| formula | symmetry | case | functional | remark | result | experimental value |
|---|---|---|---|---|---|---|
| indium gallium aluminum antimonide In₂Ga₂AlSb₅ | R3m, #160 | - | r2SCAN+SOC | - | ΔH_f -0.22 eV per atom | - |
| SnGe₇Si₄ | P3m1, #156 | - | GFN1-xTB (tight binding) | - | B_0 70 GPa | - |
| In₅P₄Sb | I4̄m2, #119 | (001) in-plane biaxial strain of -1% | HSE06 | - | theoretical band gap E_g 0.72 eV | - |
| V-Mn compound VMn₂ | I4/mmm, #139 | - | HSE06 | - | electronic density of states near the Fermi level (within about 0.2 eV) 0.768 states/eV per atom; average Fermi velocity 3.897 10⁵ m/s; Hill shear modulus 156.8 GPa; E_VRH 392.4 GPa; C11 511.7 GPa; C12 124.4 GPa | - |
| WC-type ZrTe | - | - | N12-SX | - | atomic volume 23.5 Å^3/atom | volume = 23.68 Å³/atom (diffraction) |
| RaMgPH | P3m1 | +0.5% biaxial strain in the (0001) plane | r2SCAN | - | theoretical band gap E_g 2.36 eV | - |
| In₄GaP₃Sb₂ | R3m, #160 | at 8 GPa | r2SCAN | - | a-axis length 4.126 Å; c lattice constant 51.45 Å; ρ_calc 5.684 g/cc; average distance from each atom to its closest neighbor 2.498 Å; d_min(Sb–first shell) 2.556 Å; maximum first-shell bond length around antimony 2.711 Å | - |
| Mn-Co-Sn compound Mn₂CoSn | F4̄3m, #216 | (111)-plane biaxial strain: +2%, cell clamped out of plane | HSE06 | doubtful: the run may have ended in a false, metastable or unconverged electronic or spin state | near-E_F spin polarization -65.32 %; largest on-site spin moment 4.104 Bohr magnetons | - |
| Cd₂Hg₂SeTe₃ | P3m1, #156 | - | PBEsol | without LO-TO splitting | highest optical phonon frequency at Γ 166 cm-1 | - |
| La₄S₄TeSe | C2/m, #12 | - | PET-OMAD-S (machine-learned potential) | - | ΔH_f -1.89 eV per atom | - |
| Ti-Cu compound Ti₃Cu | Pm3̄n, #223 | - | PBEsol+DMFT | - | largest lasting magnetic moment of any d shell in the paramagnetic regime 0.266 Bohr magnetons; largest instantaneous d-electron local moment 1.678 Bohr magnetons; quasiparticle mass enhancement factor m*/m_b 1.271 | - |
| NaCaAsO4 | I-4 | - | PBEsol | - | ΔH_f -2.07 eV per atom | - |